DFT results

LaY2AlO6 (Pmn21, #31) by MACE-MPA-0 (machine-learned potential) -> formation enthalpy -3.3 eV/atom
GeInSbSe4 (I-4m2, #119), using the GeBiSbSe4 cell parameters by LDA (remark: doubtful) -> electronic DOS in a window of about ±0.2 eV centered on the Fermi energy 0.246 states/eV per atom
caesium orthovanadate (I-42m, #121) by PBEsol -> density 4.304 g/cm³, mean nearest-neighbour distance 2.163 Å, cell parameter a 5.996 Å, c-axis length 11.03 Å, average distance from the Cs site to its 4 nearest neighbors 2.899 Å
La2SSe2 (P-6m2, #187), biaxially strained by +2.4% in the (10-10) plane, cell otherwise fixed by r2SCAN -> strain energy 12.79 meV per atom, direction-averaged in-plane stress σip (positive for tension) 2.377 GPa
Zn5Sb (R32, #155) by PET-OMat-S (machine-learned potential) -> atomic volume 20 Å^3/atom
BaHf2O5 (C2/m, #12) by SevenNet-0+D3(BJ) (machine-learned potential) -> formation enthalpy -3.5 eV/atom
Fe2CoPd (P4/mmm, #123), +1.6% [100] uniaxial strain by MACE-MPA-0 (machine-learned potential) -> atomic volume 13 Å^3/atom
B1 aluminium nitride by HSE06 -> calculated electronic band gap 5.8 eV [experiment: AlN (adamantine, P63mc): band gap 6.2 eV (300 K)]
In2GaAlS6 (P-6m2) by AM05 -> calculated electronic band gap 0.3 eV
CsRbHfF6 (P3m1, #156) by PBEsol -> cell parameter a 6.229 Å, c-axis length 4.905 Å, density 5.146 g/cm³, mean nearest-neighbour distance 2.219 Å
tungstic oxide (P-421m, #113) by PBE -> calculated electronic band gap 1.2 eV [experiment: WO3 (P21/c): band gap 2.75 eV]
Fe2Mo (P63/mmc, #194), +3% (10-10) biaxial strain by PET-OMat-S (machine-learned potential) -> strain energy 22.17 meV per atom, direction-averaged in-plane stress σip (positive for tension) 9.733 GPa
cubic monostrontium ruthenate (Pm-3m, #221) by PBEsol -> electronic DOS in a window of about ±0.2 eV centered on the Fermi energy 0.593 states/eV per atom, spin polarisation near the Fermi level 8.36 %, largest on-site spin moment 0.982 μB [experiment: SrRuO3 (Pnma): ordered moment 1.4 μB (for Ru, neutron powder diffraction)]
K2HF (P4/mmm, #123) by PBEsol -> calculated minimum direct band gap 3.920 eV
β-gallium(III) nitride by PET-MAD-S 1.6 (machine-learned potential) -> formation enthalpy -0.7 eV/atom [experiment: GaN (P63mc): formation enthalpy -130 kJ/mol, or -0.67 eV per atom (a quantity whose measured values have been debated)]
HfGeN2 (P4/mmm) by optB88-vdW -> bulk modulus 186 GPa
α-lithium gallium oxide by PBEsol -> calculated electronic band gap 4.0 eV [experiment: LiGaO2 (orthorhombic, Pna21): band gap 5.6 eV]
Ga6P5As (P-4m2, #115), +0.5% [100] uniaxial strain by revPBE -> electron effective mass m* 0.32 m_e
InGaAlP3 (P3m1), on the lattice of InGaAlAs3 by PET-OMat-S (machine-learned potential) -> C44 33.55 GPa, polycrystalline Poisson's ratio ν (Hill average) 0.137, isotropic aggregate VP 5.117 km s⁻¹, speed of sound (shear waves, polycrystal) 3.320 km s⁻¹, Debye temperature derived from elastic moduli 367.8 K
TaZr2C2N (P3m1, #156), using the HfZr2C2N cell parameters by PBE -> electronic DOS in a window of about ±0.2 eV centered on the Fermi energy 0.308 states/eV per atom
SrCaDySbO6 (F-43m, #216) by MACE-MPA-0 (machine-learned potential) -> formation enthalpy -2.7 eV/atom
PbSiCSn (P3m1, #156), using the GeSiCSn cell parameters by PBE -> mean nearest-neighbour distance 2.243 Å, Pb-site bond distance averaged over the first neighbor shell 2.725 Å
TiRuSi (Pnma), +4.5% shear strain between [001] and [010] by PW91 -> electronic DOS in a window of about ±0.4 eV centered on the Fermi energy 0.622 states/eV per atom
Ge4SSeTe2 (Cm, #8) by r2SCAN (remark: doubtful: it includes the strain energy of another functional's geometry) -> formation enthalpy -0.1 eV/atom